Calculated properties

As (Cmce, no. 64), Zn at a substitutional site, 1 in 24 | PBE+D3(BJ) | lattice constant a: 3.727 Å | lattice constant b: 10.84 Å | lattice constant c: 4.292 Å | mean distance from the doped site to its 3 nearest neighbours: 2.445 Å | change in volume per atom: -0.316 %
BiTeI (P63mc), sheet, 2 layers | PET-OMat-S+D3(BJ) (machine-learned potential) | cleavage energy: 0.29 J/m2
Pd₂Si (Fm-3m, no. 225), Cu-for-Pd substitution, 1 in 16 | r2SCAN meta-GGA | substitution energy: 1.24 eV
KCsCl₂ (P4/mmm, no. 123) | DFT-LDA | bulk modulus: 26 GPa
(100) Ni₄WHf surface (C2/m, no. 12), 11.7 Å film | DFT (PBE) | theoretical band gap: 0.00 eV
CoFeB₂ (Pmn2₁, no. 31) | PET-OMat-S (machine-learned potential) | shear modulus (Hill average): 139.4 GPa | Young's modulus (Hill average): 358.0 GPa
TiHf₃C₄ (R-3m, no. 166), P-for-C substitution (next to 3 Hf and 3 Ti), 1 in 16 | DFT (PBE) | density of states within about 0.4 eV of the Fermi level: 0.174 states/eV per atom
PbSe, (110) film, about 13 Å thick, with Ge for the outermost Pb | HSE06@PBE | theoretical smallest direct gap: 1.033 eV
NbTaSc₂O₈ (C222, no. 21) | DFT (PBEsol) (remark: doubtful: the cell and its end members may not have kept one structure) | energy of mixing from ScTaO4 and ScNbO4 in the I-4m2 structure: 0.307 meV/atom
ZnCu₅S₄Te₂ (P3m1, no. 156) | DFT (PBE) | density of states within about 0.4 eV of the Fermi level: 0.426 states/eV per atom
SiO2 (Cc), (010) surface, 13.1 Å film | r2SCAN meta-GGA | mean distance to the nearest neighbour: 1.581 Å | distance between the film's outermost nuclei: 11.67 Å | shortest distance between two atoms: 1.528 Å
ZnMgO₂ (P3m1, no. 156) | DFT (PBE) | volume: 12.2 Å³/atom
W2MoSi6 (Fmmm), neutral Si vacancy (next to 1 Mo, 5 Si and 4 W), 27-atom cell | DFT (PBEsol) | density of states within about 0.4 eV of the Fermi level: 0.360 states/eV per atom
skippenite (Bi2Se2Te) (R-3m), sheet, 1 layer | HSE06@PBE | theoretical smallest direct gap: 1.833 eV; vs observed: bulk Bi2Se2Te (alloy, R-3m): band gap = 0.25 eV (ARPES at 10-80 K)
Co2NiSi6 (I4/mmm), (100) surface, 7.6 Å film | DFT (PBE) (remark: doubtful: the cells may differ in a second way, such as a distortion that only some of them made, so their differences needn't come from the stated change) | surface energy: 1.58 J/m2
(001) HgGa surface (P2₁3, no. 198), 8.6 Å film | DFT (PBE) (remark: doubtful) | density of states within about 0.2 eV of the Fermi level: 0.276 states/eV per atom
(010) AgW₄ surface (Fmmm, no. 69), 4.5 Å film | PET-OMat-S (machine-learned potential) | surface energy: 2.29 J/m2
(11-20) InScN₂ surface (P3m1, no. 156), 3.6 Å film | DFT (PBEsol) (remark: doubtful: it includes the strain energy of another functional's geometry) | surface energy: 1.40 J/m2
B2 RbCl | DFT (PBE) | theoretical smallest direct gap: 5.233 eV; vs observed: RbCl (NaCl type, Fm-3m): band gap = 8.2 eV
SnGeS₂Se₂ (C2/m, no. 12), atomically thin sheet, 1 layer | r²SCAN+D3(BJ) | theoretical band gap: 0.53 eV
TiWGe2Si2 (F222), (110) surface, 4.1 Å film | r²SCAN+D3(BJ)-ATM | work function: 4.24 eV
(11-20) wurtzite GaP surface, 5.7 Å film | PBEsol+D3(BJ) | electron affinity: 4.63 eV; vs observed: GaP (F-43m): electron affinity = 3.7 eV
HfCaO₂F₂ (R3m, no. 160), neutral Hf vacancy, 24-atom cell, from the pure elements | PET-OMat-S+D3(BJ) (machine-learned potential) | defect formation energy: 15.55 eV
Al₄P₃Sb (P1, no. 1), Pb-for-Al substitution (site 1 of 4), 1 in 16 | DFT (PBEsol) | theoretical widest gap near the Fermi level: 0.385 eV | theoretical gap between filled and empty levels: 0.000 eV
(010) GaIn₂P₃ surface (Imm2, no. 44), 18.2 Å film | DFT-LDA | surface energy: 0.84 J/m2
Janus SnSSe, Sb-for-Se substitution, under +0.75% of biaxial strain in the (0001) plane, 1 in 9 | DFT-LDA (remark: doubtful) | net spin moment of the cell: 0.000 μB | largest spin moment on one atom: 0.000 μB
(110) zircon-type YAsO₄ surface, 7.5 Å film | HSE06@PBE | electron affinity: 3.37 eV
beta-Si₃N₄, C-for-N substitution (site 1 of 2), 1 in 16 | PBE0@PBE (remark: doubtful) | theoretical widest gap near the Fermi level: 2.424 eV | net spin moment of the cell: 1 μB; vs observed: undoped Si3N4 (amorphous): band gap = 5.0 eV (298 K)
AlAgTe₂ (R-3m, no. 166), neutral Ag on the Al site, 52-atom cell, from the pure elements | DFT (PBE) | defect formation energy: 0.81 eV
gamma-GaSe (R3m), sheet, 3 layers | PBE+D3 | mean electron mass: 0.13 m_e
Sn₃SiGe₄ (Cm, no. 8), neutral Sn on the Si site, 32-atom cell | WC | theoretical gap between filled and empty levels: 0.000 eV
TiSiO₄ (C2, no. 5), Zr-for-Ti substitution, 1 in 6 | SevenNet-0 (machine-learned potential) | substitution energy: -0.04 eV